HSE06 run on Ga4AsPSb2 (I-4), +1% uniaxial strain along [100] finished: mean atomic volume = 25.1 Å3/atom
G0W0+BSE run on Rb2H2S (C2/c), on the lattice of K2H2S finished: EB of the lowest-lying direct exciton = 0.745 eV, excitation energy of the lowest-lying bright excitonic state = 5.120 eV, index of refraction at 589 nm (excitons included) = 1.946
HSE06 run on NbZrSnSe6 (R3, no. 146) finished: computed VBM–CBM gap = 0.00 eV
r²SCAN run on SrInS2Cl (C2/m, no. 12) finished: density = 3.570 g/cc, mean nearest-neighbour (NN) spacing = 2.670 angstrom, lattice constant a = 13.72 angstrom, b = 3.903 angstrom, c-axis lattice parameter = 10.51 angstrom, β angle of the conventional unit cell = 92.68 degrees
r2SCAN+D3(BJ)-ATM run on high-temperature tetragonal niobium oxyphosphate, +1.6% biaxial strain in the (100) plane finished: mean atomic volume = 12.4 Å3/atom [measured: unstrained NbPO5 (P4/n): volume 11.97 Å³/atom (298 K, diffraction)]
GGA-PBEsol run on La2PtGe3 (Imm2), on the lattice of La2PtSi3 (remark: without LO-TO splitting) finished: top zone-centre optical mode = 282 cm^-1
r²SCAN run on Sr4SnS5 (R-3m, no. 166) (remark: without LO-TO splitting) finished: top zone-centre optical mode = 280 cm^-1
LDA run on Pb3SnSe3Te (R3m, no. 160), -3% biaxial strain in the (0001) plane finished: total energy per atom referenced to zero strain = 12.80 meV per atom, average in-plane stress (σxx + σyy)/2 (tensile > 0) = -2.429 GPa